- zircon-type CaCrO4, at 2.5 GPa: PET-OMAD-S (machine-learned potential) mean atomic volume 13 Å³ per atom [lab value: CaCrO4 (I41/amd) at ambient pressure: volume = 13.89 Å³/atom (diffraction)]